- CsGaBr4 (space group Pnma): PBEsol+SOC volume 37.7 Å³ per atom
- La3Ni7Cu2 (space group C2/m): DFT (r2SCAN) volume 15.3 Å³ per atom
- Zr5TaIr2 (space group P-4m2): DFT (PBEsol) volume 18.7 Å³ per atom
- As5P3 (space group P1): DFT-LDA (remark: doubtful: it relaxed to a cell whose proportions differ from the given one's by over 8%) volume 19.8 Å³ per atom
- IrSbTe (space group P213): DFT (PBEsol) volume 21.9 Å³ per atom
- Mg5Ta4 (space group I4/mmm): DFT (r2SCAN) volume 19.7 Å³ per atom
- InNbO4 (space group P2/c): hybrid DFT (HSE06) volume 12.0 Å³ per atom [observed: volume 11.96 Å³/atom (diffraction)]
- Ba2TiSnS6 (space group P4mm): DFT (PBEsol) volume 24.3 Å³ per atom
- NbVRh2In (space group I4mm): DFT (r2SCAN) volume 15.9 Å³ per atom
- TiPt3 (space group I4/mmm): PET-OMAD-S (machine-learned potential) volume 14.9 Å³ per atom [observed: TiPt3 (P-3m1): volume 14.61 Å³/atom (diffraction)]
- Li3BiO4 (space group I-43m): DFT (PBEsol) volume 10.2 Å³ per atom
- CaMgF4 (space group I41md): PET-OMat-S+D3(BJ) (machine-learned potential) volume 13.5 Å³ per atom
- Sr2PdNiAs4 (space group Pm): DFT (PBEsol) volume 20.5 Å³ per atom
- BaCa3La2Nb2O12 (space group Pm): SevenNet-0+D3(BJ) (machine-learned potential) volume 14.9 Å³ per atom
- Nb2Mn3Ge (space group P63/mmc): hybrid DFT (HSE06) (remark: doubtful) volume 16.2 Å³ per atom
- Zr2PtSi2 (space group Immm): DFT (r2SCAN) volume 16.9 Å³ per atom
- Cs2NaMnH6 (space group P-3m1): hybrid DFT (HSE06) volume 19.3 Å³ per atom
- PtRh3Al4 (space group Im-3m): SOGGA volume 13.4 Å³ per atom
- Ti3Ru3Ni2Al2 (space group Amm2): DFT (r2SCAN) volume 13.5 Å³ per atom
- Hf5W (space group Cmmm): PET-MAD-S 1.6 (machine-learned potential) volume 21.1 Å³ per atom
- Ti5Tl3 (space group Cmmm): PET-OMat-S (machine-learned potential) volume 19.3 Å³ per atom
- ScVO3 (space group R-3): PET-OMat-S (machine-learned potential) volume 11.3 Å³ per atom
- Ba3As2S8 (space group P-3m1): DFT (r2SCAN) volume 27.0 Å³ per atom
- Y3Ni2Ag3 (space group P-62m): DFT (r2SCAN) volume 20.3 Å³ per atom